{"formula": "Mg₆HgSe₃Te₄", "sg": "No. 160", "xc": "DFT-PBEsol", "mean electron mass [m_e]": 0.12}
{"formula": "wurtzite CdTe", "sg": "No. 186", "case": "applied [112̄0]–[11̄00] shear of +1.5%", "xc": "DFT-PBEsol", "lowest optical phonon at the zone centre (negative if imaginary) [cm⁻¹]": 26.42}
{"formula": "AgIn2Au", "sg": "I4mm", "xc": "DFT-PBEsol", "density of states within about 0.2 eV of the Fermi level [states/eV per atom]": 0.321, "mean Fermi velocity [10⁵ m/s]": 10.01, "shear modulus (Hill average) [GPa]": 14.49, "Young's modulus (Hill average) [GPa]": 40.59, "Drude plasma energy (mean over directions) [eV]": 7.260, "Drude plasma energy (in the basal plane) [eV]": 7.347}
{"formula": "Ca₂P₂O₇", "sg": "No. 12", "xc": "DFT-r2SCAN", "hole mass (harmonic mean over directions) [m_e]": 2.536}
{"formula": "SrLaSbS", "sg": "No. 160", "xc": "DFT-r2SCAN", "hole mass (harmonic mean over directions) [m_e]": 0.462}
{"formula": "CuAgGa₄As₂Te₄", "sg": "No. 21", "xc": "vdW-DF2", "bulk modulus [GPa]": 36}
{"formula": "L12 TiRh₃", "case": "+1.5% axial strain in the [111] direction", "xc": "BEEF-vdW", "volume [Å³/atom]": 14.5, "measured": "unstrained TiRh3 (Pm-3m): volume 13.96 Å³/atom (diffraction)"}
{"formula": "CaMgPd₂O₆", "sg": "No. 38", "xc": "mBEEF", "mean electron mass [m_e]": 1.48}